Simulation summary

We ran PBEsol+DMFT on the (101) facet of As1 Ca1 F1 Rh1 (#129) (10.8 Å thin film) and found that its largest persistent d-electron local moment in the paramagnet is 0.039 μ_B, its maximum equal-time d-shell moment is 1.162 μ_B and its quasi-particle mass in units of the bare band mass is 1.048. We ran PBEsol on a Br_Se center (site 4 of 4) in Cd2 Mg1 S1 Se2 (#8) (site fraction 1/12) (remark: doubtful) and found that its energy of substitution is 0.73 eV. When the (101) facet of Zr-Pd-Al compound Zr3Pd2Al (#123) (11.7 Å thin film) is calculated with r²SCAN, the electron work function is 3.82 eV. We ran PBEsol+D3 on a neutral Al_As center (site 6 of 6) in gallium aluminum arsenide GaAl2As3 (#6) (cell size N_atoms = 24) (remark: doubtful) and found that its total spin magnetic moment of the cell is 0.113 μ_B and its max. atomic spin moment m_s is 0.029 μ_B. We ran HISS on Ag2 Hg1 S3 Sn1 Te1 (#8) (remark: doubtful) and found that its hole effective mass (harmonic mean over directions) is 0.349 m₀. We ran PBEsol on the (100) facet of lanthanum nickel silicide La2Ni3Si2 (#12) (9.5 Å thin film) and found that its near-Fermi-level density of states (DOS, window half-width ≈ 0.2 eV) is 0.702 states/eV per atom. We ran PBEsol on a Pd_Pb center in B1 PbTe (site fraction 1/16) (remark: doubtful: the moment doesn't fit the electron count, so bands are partly filled on this k-mesh) and found that its total spin magnetic moment of the cell is 0.749 μ_B and its max. atomic spin moment m_s is 0.193 μ_B. When Rh substituting for Ni (next to 7 Al, 1 Cu and 6 Ni) in Ni6CuAl5 (C2/m) (1 in 12) is calculated with TM (remark: doubtful: it includes the strain energy of another functional's geometry), the energy of substitution is -0.56 eV. We ran r²SCAN on the Sc-Rh-Pd-Ga compound Sc4RhPdGa2 (#166) and found that its lattice parameter a is 4.673 Å and its c-axis length is 22.88 Å. When As1 Ba1 P2 (#2) is calculated with TPSS (remark: doubtful: it includes the strain energy of another functional's geometry), the formation energy from the elements is -0.73 eV per atom. When the (11-20) facet of scandium carbide Sc3C (#166) (9.8 Å thin film) is calculated with HSE06, the near-Fermi-level density of states (DOS, window half-width ≈ 0.2 eV) is 0.620 states/eV per atom. We ran rev-vdW-DF2 on the (100) surface of HfZrTa2Si2 (I4mm) (5.7 Å film) (remark: doubtful: it includes the strain energy of another functional's geometry) and found that its surface energy is 2.66 J/m^2. When the (11-20) surface of ZnO (R3m) (9.7 Å film) is calculated with HSE06, the conduction band minimum below the vacuum level is 4.04 eV. Experimentally, ZnO (P63mc) has an electron affinity of 4.38 eV ((11-20) face). We ran PBEsol on ordered Mg0.4Cd0.2Zn0.4Te (#119) and found that its hole effective mass (harmonic mean over directions) is 0.280 m₀, its Voigt–Reuss–Hill shear modulus is 15.73 GPa, its Young's modulus (Voigt–Reuss–Hill average) is 41.98 GPa, its single-crystal elastic constant C11 is 68.09 GPa and its single-crystal elastic constant C12 is 22.36 GPa. When ordered Sr1.5Ca0.5NH (#166) is calculated with DSH, the computed E_gap is 2.56 eV. When the Pt-Cu-Al compound Pt2Cu3Al2 (#160) is calculated with HSE06 (remark: doubtful: it includes the strain energy of another functional's geometry), the formation energy from the elements is -0.28 eV per atom. When the (100) facet of In4 Sb1 Se3 (#139) (14.7 Å thin film) is calculated with LDA (remark: doubtful: it includes the strain energy of another functional's geometry), the surface energy is 0.44 J/m^2. We ran PBEsol on a Pt_Pd center (next to 8 Pd, 1 Ru and 5 Ti) in Ti-Ru-Pd compound Ti3RuPd4 (#123) (site fraction 1/16) and found that its near-Fermi-level density of states (DOS, window half-width ≈ 0.4 eV) is 0.555 states/eV per atom. When Cu3 Na3 P2 S4 Se4 (#1) is calculated with HSE06, the computed E_gap is 2.54 eV. When the barium palladium oxide BaPdO3 (#12) is calculated with r²SCAN+rVV10, the average volume per atom is 14.6 A^3/atom. We ran LDA on a neutral Mg vacancy (site 4 of 5) in anti-B-sesquioxide-type Mg3N2 (C2/m) (45-atom cell, Mg-rich) (remark: doubtful: it includes the strain energy of another functional's geometry) and found that its formation enthalpy is 5.02 eV. When Fe substituting for Zn (4-fold site) in Zn2TiO4 (P4322) (1 in 8) is calculated with evGW0@r²SCAN, the computed energy separation between the highest filled and lowest empty states is 1.620 eV. We ran SevenNet-l3i5 (machine-learned potential) on the molybdenum tungsten sulfide MoWS3 (#6) and found that its bulk elastic modulus is 95 GPa. When Se substituting for Te (site 5 of 5) in Bi4STe5 (P1) (1 in 15) is calculated with HSE06+D3(BJ), the computed widest band gap in the vicinity of the Fermi level is 0.944 eV and the computed energy separation between the highest filled and lowest empty states is 0.944 eV. We ran HSE06 on the (010) facet of lanthanum palladium germanide La2PdGe2 (#12) (6.6 Å thin film) and found that its computed E_gap is 0.00 eV. We ran SevenNet-0 (machine-learned potential) on the Hf-Ga-Al-Tl compound Hf3Ga3AlTl5 (#22) and found that its highest Gamma-point phonon wavenumber of the calculated cell is 234.0 cm⁻¹ and its alloy formation enthalpy from the I4/mmm parent compounds HfGaAl2 and HfGaTl2 is 30.41 meV/atom. We ran optB88-vdW on the titanium tin platinum selenide TiSnPt2Se8 (#156) and found that its near-Fermi-level density of states (DOS, window half-width ≈ 0.4 eV) is 0.272 states/eV per atom. We ran HSE06 on a neutral C vacancy in Ta2Nb4CN5 (P-6m2) (48-atom cell) and found that its near-Fermi-level density of states (DOS, window half-width ≈ 0.4 eV) is 0.173 states/eV per atom. When a neutral H_i center in vanadium carbide V4C3 (#65) (cell size N_atoms = 28) is calculated with r²SCAN, the near-Fermi-level density of states (DOS, window half-width ≈ 0.4 eV) is 0.552 states/eV per atom. We ran PET-OMat-S (machine-learned potential) on a Zn_Fe center in Zr-Fe-Co compound ZrFeCo4 (#216) (site fraction 1/4) and found that its energy of substitution is -0.33 eV. When the Mn-Co-Pt-Ni compound MnCoPt2Ni2 (#10) is calculated with HISS, the net magnetization is 1.52 μB/atom. We ran PBEsol on the lanthanum gallium selenide LaGaSe2 (#5) and found that its computed energy separation between the highest filled and lowest empty states is 0.000 eV.